Calculated properties

ordered Sn2HgS1.5Te1.5 in Pm, at 3 GPa
functional: r²SCAN+rVV10
computed energy gap: 0.54 eV

CrZn12 in Im-3, on the lattice of CrAl12
functional: GGA-PBEsol
mean nearest-neighbour distance: 2.685 Å
avg. NN distance at the Zn site (11 neighbors): 2.783 Å

NbIrSi in F-43m
functional: DFT-LDA
cell volume per atom: 16.7 Å^3/atom
observed: NbIrSi (Pnma): volume = 14.76 Å³/atom (diffraction)

Rh3CuAl4 in Pmmm
functional: HSE06 hybrid DFT
remark: doubtful: it includes the strain energy of another functional's geometry
formation energy from the elements: -1.06 eV atom⁻¹

Fe2Ni in Immm
functional: BEEF-vdW
density of electronic states g(E) within roughly 0.2 eV on either side of the Fermi level: 0.772 states/eV per atom
average electron speed at the Fermi level: 3.258 10⁵ m/s
degree of spin polarisation around E_F: -61.74 %
largest on-site spin moment: 2.565 Bohr magnetons

ZrGeO4 (zirconium germanate) in P4/nbm, +1% biaxial strain in the (001) plane
functional: HSE06 hybrid DFT
cell volume per atom: 10.4 Å^3/atom
observed: unstrained ZrGeO4 (I41/a): volume = 10.41 Å³/atom (diffraction)

Mo2RuNiSi2 in F-43m
functional: MACE-MPA-0 (machine-learned potential)
incompressibility: 202 GPa

Sr2CaBr6 in C2/m, -0.75% uniaxial strain along [001]
functional: HSE06+D3
computed direct gap E_g,dir: 5.466 eV
E(ε) − E(0): 0.158 meV/atom
σ_uniaxial (tensile > 0): -0.227 GPa

Mn2FeCoNi2 in P3m1
functional: SOGGA
cell volume per atom: 11.2 Å^3/atom

MnPdSeS3 in Cm, -0.8% uniaxial strain along [010]
functional: SCAN+rVV10
cell volume per atom: 19.1 Å^3/atom

K2SF2Cl4 in I4/mmm
functional: HSE06 hybrid DFT
computed energy gap: 2.82 eV

Li2MgSnS4 in Pc
functional: PBEsol+U
electron effective mass: 0.41 m0

Nb2VSe4Te2 in P3m1
functional: r²SCAN+D3(BJ)
magnetic moment: 0.11 μB/atom

ordered Mg0.25Cd0.75S0.5Se0.5 in R3m
functional: PBEsol+D3(BJ)
incompressibility: 60 GPa

Sc3CoAg2 in Cmmm, +2.4% biaxial strain in the (001) plane, other dimensions held
functional: r2SCAN meta-GGA
mean nearest-neighbour distance: 2.806 Å
shortest Sc nearest-neighbour distance: 2.700 Å
maximum first-shell Sc–neighbour separation r_max: 3.631 Å

C14H14Cl2HgN2O in P-1
functional: vdW-DF3-opt1
remark: doubtful
hole conductivity effective mass (directional harmonic mean): 3.106 m0

ordered NbWS3.5Te0.5 in P3m1
functional: GFN1-xTB (tight binding)
density of electronic states g(E) within roughly 0.4 eV on either side of the Fermi level: 0.562 states/eV per atom

CrVNbN3 in I4mm
functional: r2SCAN meta-GGA
density of electronic states g(E) within roughly 0.2 eV on either side of the Fermi level: 0.273 states/eV per atom
degree of spin polarisation around E_F: -6.75 %
largest on-site spin moment: 2.530 Bohr magnetons

ordered In0.6Ga0.4As in C2, on the lattice of In3Ga2P5
functional: SCAN
computed direct gap E_g,dir: 0.802 eV

MnFeCo3Ni3 in Amm2
functional: rMS-RPBEl
remark: doubtful: it includes the strain energy of another functional's geometry
formation energy from the elements: -0.06 eV atom⁻¹

AgBC4N4 (silver tetracyanoborate) in P-43m
functional: r²SCAN+D4
remark: doubtful
hole conductivity effective mass (directional harmonic mean): 4.447 m0

ordered Cs0.5Rb0.5KPtTe2 in C2, -1% biaxial strain in the (010) plane
functional: PET-OMat-S (machine-learned potential)
E(ε) − E(0): 1.474 meV/atom
average in-plane stress (tensile positive): -0.659 GPa

GaB4As3PSb in P1, at 6 GPa
functional: GGA-PBEsol
cell volume per atom: 14.8 Å^3/atom

SnPb7Se4Te4 in Pm
functional: HSE06 hybrid DFT
computed energy gap: 0.72 eV